DFT results

| Compound | Space group | Case | Theory | Result | experiment |
|---|---|---|---|---|---|
| cubic Cs₂ZrI₆ | - | element: Cs | r²SCAN+rVV10 | minimum r2SCAN+vdW frequency of the Γ-point optical and cell-doubling zone-boundary phonons 17 cm-1 | - |
| SnNbO₃F | Pna2₁ | - | r²SCAN+rVV10 | calculated VBM–CBM gap 2.56 eV | - |
| Zr₃Tc₃BeSi₂ | P6̄2m | - | r2SCAN meta-GGA | enthalpy of formation -0.70 eV atom⁻¹ | - |
| Cs₂CaGeCl₆ | Fm3̄m | - | an optimally tuned hybrid (PBE-based, with a spin-orbit correction) | calculated lowest direct band gap minus fundamental band gap from the optimally tuned hybrid 0.00 eV | - |
| SbF₃ | C2/c | - | HSE06+D3 | mean atomic volume 18.3 Å³ per atom | SbF3 (Ama2): volume 16.76 Å³/atom (diffraction) |
| FeNi₂P₂ | C2/m | treated as non-magnetic | r2SCAN meta-GGA | crystallographic density Dx 6.96 g/cc; cohesive energy Ec 4.22 eV atom⁻¹; electronic DOS g(EF) 0.683 per eV per atom | - |
| Pb2O(IO3)2 | Pc | - | r²SCAN+rVV10 | net magnetization 0.00 μ_B/atom | - |
| Sc6Nb2C5 | R-3m | - | a sum over the Fermi surface (r²SCAN on LDA's structure, without spin-orbit coupling) | ρλ along the worst axis 377.4 10⁻¹⁶ Ω m²; degree of current spin polarization (negative when minority-spin dominated) 0.0 % | - |
| RaPbSn | P3̄m1 | - | r²SCAN+rVV10 | enthalpy of formation -0.59 eV atom⁻¹ | - |
| VCrSi₄ | P4/mmm | - | r2SCAN meta-GGA | enthalpy of formation -0.32 eV atom⁻¹ | - |
| LiCrS₂ | I4₁/amd | - | r²SCAN+rVV10 | max. atomic moment 2.73 Bohr magnetons; μ0M 0.00 T; energy of the lowest non-ferromagnetic order relative to the ferromagnetic state -13 meV per magnetic atom | LiCrS2 (P-3m1): ordered moment 2.26 μB (for Cr, by neutron scattering) |
| HgSi₆O₁₂ | R3̄ | - | r2SCAN meta-GGA | mean atomic volume 16.7 Å³ per atom | - |
| SrSn₂Cl₆ | P3 | - | r²SCAN+rVV10 | crystallographic density Dx 3.91 g/cc; E_compound − E_competing phases 26 meV/atom; cohesive energy Ec 3.62 eV atom⁻¹ | - |
| CaBePH | P3m1 | - | r2SCAN meta-GGA | average electron effective mass 0.56 mₑ | - |
| K₂W₄O₁₃ | C2 | - | HSE06 hybrid DFT | calculated smallest direct band-gap energy Eg,dir 4.12 eV; calculated band gap including spin-orbit coupling 3.38 eV | - |
| ScAl₃C₃ | R3m | - | r2SCAN meta-GGA | mean atomic volume 11.6 Å³ per atom | ScAl3C3 (P63/mmc): volume 11.68 Å³/atom (diffraction) |